With rVV10, we obtain for HfNbTe₄ (space group P3̄m1) a DOS near E_F (about ±0.4 eV) of 0.496 states/eV per atom. With DFT-PBEsol, we obtain for Ag₂OSnTe₃Zn (space group Cm) a ρ_calc of 6.388 g/cm³, an average nearest-neighbor distance of 2.327 Å, a lattice parameter a of 8.113 Å, a b-axis length of 8.393 Å, a lattice parameter c of 7.299 Å and a ∠(a, c) of the conventional cell of 123.3 °. With LMBJ, we obtain for Cd₃S₂Te₂Zn (space group Pmm2) a calculated E_g (direct) of 1.778 eV. With DFT-PBEsol, we obtain for O₈U₃ (space group P3̄1m) (shear strain of +5.4% between the [11̄00] and [112̄0] directions) a highest spin moment of any atom of 0.744 μ_B, a strain energy of 8.959 meV per atom and a stress in shear of 4.031 GPa. With GW (G0W0 from r2SCAN), we obtain for Pb₅S₃Te₃Zn (space group P3m1) an optical absorption threshold at 10 per micron of 1.819 eV, a reflectance at 589 nm of 48.55 %, a 589 nm refractive index of 5.346, an extinction coefficient κ (λ = 589 nm) of 1.137, a 193 nm refractive index of 1.190 and an extinction coefficient κ (λ = 193 nm) of 1.847. Calculations on CoPt₄ (space group I4/mmm) ((001)-plane biaxial strain: -1.6%) with DFT-PBEsol yield a relative change in the (001) interplanar spacing of 1.933 %. Calculations on TaNbIr6 (space group P-6m2) with DFT-r2SCAN yield a DOS near E_F (about ±0.2 eV) of 0.323 states/eV per atom. Calculations on ScAlO3 (space group R-3c) with DFT-r2SCAN yield a cell volume per atom of 9.4 Å3/atom. When ScAlO3 (Pnma) is measured, the volume is 9.30 Å³/atom (293 K, diffraction). Calculations on Ne (space group Fm-3m) (at 4 GPa) with evGW0@r2SCAN yield a calculated E_g (direct) of 20.98 eV. Experimentally, Ne (solid, Fm-3m) at ambient pressure has a band gap of 21.58 eV. With r2SCANh, we obtain for CmCl₃ (space group P6₃/m) (shear strain of +2.4% between the [112̄0] and [11̄00] directions) a magnetic moment of 1.75 μB/atom. With MACE-MPA-0 (machine-learned potential), we obtain for Au₂NbZn (space group Fm3̄m) an arithmetic mean of the Voigt and Reuss shear moduli of 17.98 GPa, a Young's modulus (Voigt–Reuss–Hill average) of 51.74 GPa, a C11 of 154.9 GPa, a C12 of 134.8 GPa, a C44 of 26.56 GPa and a Poisson's ratio ν_H in the Hill approximation of 0.439. Calculations on Ni3Ti-type Pt₃Ti with DFT-PBEsol yield a cell volume per atom of 14.8 Å3/atom. In experiments on Pt3Ti (P-3m1), the volume is 14.61 Å³/atom (diffraction). With DFT (LDA), we obtain for C2H6O6 (space group P21/c) (remark: doubtful) a m_h* (harmonic average over directions) of 1.686 m0. With DFT-PBEsol, we obtain for GdLaO₃ (space group P2/c) a m_h* (harmonic average over directions) of 2.277 m0, an arithmetic mean of the Voigt and Reuss shear moduli of 45.81 GPa, a Young's modulus (Voigt–Reuss–Hill average) of 123.3 GPa, a highest spin moment of any atom of 6.841 μ_B, a Poisson's ratio ν_H in the Hill approximation of 0.345 and an aggregate compressional wave velocity V_P of 5.025 km s⁻¹. Calculations on Cu₂Se₄Sr (space group I4₁/a) with MACE-MPA-0 (machine-learned potential) yield an arithmetic mean of the Voigt and Reuss shear moduli of 12.53 GPa, a Young's modulus (Voigt–Reuss–Hill average) of 34.28 GPa, a C11 of 57.53 GPa, a C12 of 31.97 GPa, a C13 of 30.31 GPa and a C33 of 98.01 GPa. With OFR2, we obtain for Au3InSnBi (space group R3) (remark: doubtful: it includes the strain energy of another functional's geometry) a formation energy of -0.05 eV per atom. Calculations on AgAlAu (space group Cmmm) with RPA@r2SCAN yield a ΔE vs. Fmm2 order of 25.78 meV per atom. With rVV10, we obtain for Nb₂NiS₄Se₂ (space group C2/m) a compression modulus of 43 GPa. With DFT-PBEsol, we obtain for Co₃U (space group R3̄m) ((0001)-plane biaxial strain: +4.5%) a relative change in the (0001) interplanar spacing of -3.321 %. Calculations on BaNPt (space group P4₂/mmc) with DFT (LDA) yield a cell volume per atom of 20.0 Å3/atom. With OFR2, we obtain for Bi₂OSc₂ (space group P4/mmm) (under 8 GPa) a calculated bandgap energy of 0.00 eV. With MACE-MPA-0 (machine-learned potential), we obtain for Ga3InAs4 (space group P3m1) a cell volume per atom of 25.3 Å3/atom. With DFT-PBEsol, we obtain for Ag₂Cl₂I₂Mg (space group I4/mmm) (under 1.5 GPa) a cell volume per atom of 25.6 Å3/atom. Calculations on beta-tin Si (space group I4₁/amd) with PET-OMAD-S (machine-learned potential) (remark: doubtful: it includes the strain energy of another functional's geometry) yield an energy relative to the Pm3̄m phase of -56.13 meV per atom. Calculations on Se₃Ti₂ (space group R3̄m) (-1% uniaxial deformation along [112̄0]) with optB88-vdW yield a calculated bandgap energy of 0.00 eV. Calculations on ordered NbAs₀.₅P₀.₅ (space group Cm) with DFT-r2SCAN yield a lattice parameter a of 12.11 Å, a b-axis length of 3.401 Å, a lattice parameter c of 10.17 Å, a ρ_calc of 7.235 g/cm³, an average nearest-neighbor distance of 2.561 Å and a ∠(a, c) of the conventional cell of 106.3 °. With DD-r2SCANH, we obtain for C6H12N2PdS4 (space group P-1) (at 3 GPa) a calculated bandgap energy of 4.06 eV. Calculations on Bi₂Ir₂O₇ pyrochlore (+0.8% uniaxial deformation along [111]) with PET-MAD-S 1.6 (machine-learned potential) yield a strain energy of 0.660 meV per atom and a σ_uniaxial (tensile > 0) of 1.999 GPa. Calculations on CaNbVO6 (space group Cm) with DFT-PBEsol (remark: doubtful) yield an electron band mass of 2.49 m0. Calculations on δ-SnAu (space group P63/mmc) with OFR2 yield a formation energy of -0.16 eV per atom. As measured, it has a formation enthalpy of -30.5 kJ/mol (hexagonal, 298 K). Calculations on C6H18B3Cl6N3Ge3 (space group R3c) (on the lattice of C6H18B3Cl6N3Si3) with rVV10 yield a C33 of 23.29 GPa, a C44 of 5.65 GPa and a Poisson's ratio ν_H in the Hill approximation of 0.307. Calculations on Hf₄Se₈SnTe₂ (space group P3m1) with SCAN yield a DOS near E_F (about ±0.4 eV) of 0.134 states/eV per atom.